Mg2HgZnS4 in R3m, R3m order with 10% unlike pairs
functional: hybrid DFT (HSE06)
calculated energy gap: 1.61 eV

PtSn4 in Ccce
functional: rVV10
calculated energy gap: 0.00 eV
expt.: band gap 0 eV (orthorhombic PtSn4 type, metallic, no gap)

Au7Ni2 in No. 162, uniaxially strained by -1.5% along [1-100]
functional: hybrid DFT (HSE06)
calculated energy gap: 0.00 eV

tantalum diarsenide in No. 12, [010] axis strained by +3%, remaining dimensions unchanged
functional: DFT (LDA)
calculated energy gap: 0.00 eV

C6H6Cl6FeO9Ru2 in P-1
functional: rVV10
calculated energy gap: 0.60 eV

3R-tantalum carbosulfide, (0001) plane strained biaxially by +3%, remaining dimensions unchanged
functional: OFR2
calculated energy gap: 0.00 eV

Tl2NbO3F in No. 107
functional: hybrid DFT (HSE06)
calculated energy gap: 3.07 eV

CuCd2ScTe4 in No. 121, at the lattice parameters of CuCd2GaTe4
functional: hybrid DFT (HSE06)
calculated energy gap: 2.10 eV

La3Cu2Zn4 in No. 12, +1.2% shear deformation between [100] and [010]
functional: HISS
calculated energy gap: 0.00 eV

Sc6Bi2SbTe3 in C2/m
functional: DFT (r2SCAN)
calculated energy gap: 0.00 eV

LiZn2ScO4 in No. 121
functional: r2SCAN0
calculated energy gap: 5.38 eV

Ca3SiO in No. 62, uniaxially strained by -2.25% along [100]
functional: PBE0
calculated energy gap: 1.16 eV
expt.: unstrained Ca3SiO (Pnma): band gap 0.87 eV (powder, diffuse reflectance)